First-principles data

DFT-r2SCAN gives Sn substituting for Ga in Ir3Ga2Al (space group P4/mmm) (1 in 8) (remark: doubtful: the average over energy may be far from the value at the Fermi level itself, and can even change the other way) a DOS near E_F (about ±0.4 eV) of 0.260 states/eV per atom.

DFT-PBEsol gives a P_C center in tetragonal HfNb2CN2 (space group I4mm, No. 107) (1 in 5) a DOS near E_F (about ±0.4 eV) of 0.328 states/eV per atom.

HISS+SOC gives a thin (001)-oriented layer of ScZnIn2 (about 7 Å thick ({0001} on the underlying hexagonal axes), with Mg for the outermost In) a DOS near E_F (about ±0.2 eV) of 0.512 states/eV per atom.

DFT (LDA) gives an As_Bi^{0} center (3-fold site) in trigonal Bi4As2S3 (space group P-3m1, No. 164) (36-atom cell, from the pure elements) (remark: doubtful: it includes the strain energy of another functional's geometry) an E_form of 0.81 eV.

DFT-HSE06 predicts that a (10-11) film of SrO (about 15 Å thick) has an electron affinity χ of 2.23 eV.

DFT-PBEsol predicts that a Rh_Co^{0} center in hexagonal Rh3Co (space group P6_3/mmc, No. 194) (24-atom cell, Co-rich) has an E_form of -0.01 eV.

DFT-HSE06 predicts that the (11-20) trigonal HfZrBiSb surface (space group P-3m1, No. 164) (10.3 Å film) (remark: doubtful: it includes the strain energy of another functional's geometry) has an E_surf of 1.17 J/m2.

DFT-r2SCAN predicts that chi-WCo3 has a volume of 11.4 Å^3/atom. As measured, it has a volume of 11.69 Å³/atom (diffraction).

DFT-HSE06 gives the (11-20) surface of TaNbInC (space group P-6m2) (6.3 Å film) a DOS near E_F (about ±0.2 eV) of 0.395 states/eV per atom.

AM05 gives a Zn_Si center in orthorhombic NiSi (space group Pmmn, No. 59) (1 in 16) a DOS near E_F (about ±0.4 eV) of 0.239 states/eV per atom.

DFT-PBEsol predicts that the (10-10) hexagonal Ca2CuAl3 surface (space group P6_3/mmc, No. 194) (4.8 Å film) has a DOS near E_F (about ±0.2 eV) of 0.667 states/eV per atom.

DFT-PBEsol gives Mn3GeSn2 (space group P6/mmm) a DOS near E_F (about ±0.4 eV) of 0.721 states/eV per atom, a spin polarization ratio near the Fermi energy of 0.35 % and a largest atomic spin magnetic moment of 2.293 Bohr magnetons.

SevenNet-0 (machine-learned potential) predicts that tetragonal Y4HfTiIr2Si4 (space group I-42m, No. 121) has an incompressibility of 108 GPa.

r2SCAN+D3(BJ) gives Sn3Se2S4 (space group P-1) (remark: doubtful) an electron effective mass m* of 0.40 m_e.

DFT-PBEsol gives a Va_Br^{0} center in a sheet of AgBrCl (36-atom cell, from the pure elements) an E_form of 0.75 eV.

DFT-r2SCAN gives Ge substituting for P (next to 4 N) in P4N6O (space group Pnnm) (1 in 16) an a-axis length of 6.199 Å, a unit cell dimension b of 6.865 Å, a c-axis lattice parameter of 6.880 Å, an average distance from the impurity site to the 4 nearest atoms of 1.790 Å and a volume change per atom of 2.057 %.

DFT-PBEsol predicts that Y6Si2AsTe3 (space group P-1) has a DOS near E_F (about ±0.4 eV) of 0.247 states/eV per atom.

optB86b-vdW gives a neutral Si vacancy in Nb2PtSi2 (space group P4/mbm) (30-atom cell, from the pure elements) (remark: doubtful: it includes the strain energy of another functional's geometry) an E_form of 1.64 eV.

DFT-r2SCAN predicts that a neutral Ru vacancy (next to 3 Ga and 5 Ti) in Ti2Ru3Ga (space group P-3m1) (36-atom cell) has an average nearest-neighbor outward relaxation at the defect site of -0.047 Å and a largest displacement magnitude among host-lattice atoms of 0.070 Å.

DFT-HSE06 predicts that a thin (101)-oriented layer of Mg3Zr4 (about 9 Å thick ({771} on the underlying cubic axes), with In for the outermost Mg) has a workfunction of 3.45 eV.

DFT-r2SCAN predicts that triclinic CsGeTaS5 (space group P-1, No. 2) has an E_f of -1.05 eV/atom.

DFT-r2SCAN predicts that the (11-20) surface of PtPd3 (space group P-6m2) (6.8 Å film) has a mean distance to the closest neighbouring atom of 2.648 Å, a slab thickness between the outermost nuclei of 5.369 Å and a shortest interatomic distance of 2.547 Å.

PET-MAD-S 1.6 (machine-learned potential) predicts that the (1 1 0) tetragonal Ti3TaRu4 surface (space group P4/mmm, No. 123) (4.3 Å film) has an E_surf of 2.52 J/m2.

DFT-PBEsol gives orthorhombic Ni2InTe (space group Pbcm, No. 57) a volume of 17.0 Å^3/atom.